At the DFT-r2SCAN level, NiPdGe2 in Pmn21 shows a bulk modulus of 141 GPa.
At the DFT-HSE06 level, Ba2ZnWO6 in P63mc shows a calculated minimum direct band gap of 4.74 eV.
According to DFT-r2SCAN, Co4Sb5Zr5 in I-4m2 has a cell volume per atom of 19.6 Å^3/atom.
At the r2SCAN+rVV10 level, MgP2Sr2 in Cmc21 shows a magnetic moment per atom of 0.00 μB/atom.
According to DFT-HSE06, NaTl3Be2F8 in P-3m1 has a calculated minimum direct band gap of 5.41 eV, a ρ_calc of 6.03 g/cm^3 and a formation energy with respect to competing phases of 1 meV per atom.
According to DFT-r2SCAN, colquiriite-type CaF6FeLi (element: Li) has an E_hull after complete Li extraction of 24 meV per atom.
At the DFT-r2SCAN level, NiAs-type CoSb in P63/mmc shows a cell volume per atom of 16.5 Å^3/atom. As measured, it has a volume of 16.79 Å³/atom (diffraction).
At the r2SCAN+rVV10 level, Rb2NaGdCl6 in Fm-3m shows a ρ_calc of 3.15 g/cm^3, a formation energy with respect to competing phases of 28 meV per atom and a cohesive energy (E_coh) of 3.95 eV atom⁻¹.
According to DFT-r2SCAN, Co2PdTi in P4/mmm has an enthalpy of formation of -0.29 eV atom⁻¹.
At the DFT-PBE level, CoSiTh in Immm shows a cell volume per atom of 19.3 Å^3/atom.
According to the try's gap plus its shift to 300 K, by r2SCAN's harmonic phonons, and in part a learned potential's expansion of a structure that it relaxed and DFT didn't, wurtzite BeO in P63mc has a renormalised energy gap at 300 K based on r2SCAN phonons of 7.55 eV.
At the DFT-r2SCAN level, Cs3Au3As2 in R-3m shows a cell volume per atom of 33.9 Å^3/atom.
According to DFT-r2SCAN, CoBe3 in Pm-3n has a magnetic moment per atom of 0.00 μB/atom.
According to DFT-r2SCAN, KCa2(HPO4)(H2PO4)3·2H2O in P1 has a calculated minimum direct band gap of 6.12 eV.
At the r2SCAN+U level, CoO8ThV2 in I-4m2 shows a calculated minimum direct band gap of 3.45 eV.
At the DFT-r2SCAN level, CrNa2O6Os in R-3 shows an enthalpy of formation of -1.72 eV atom⁻¹.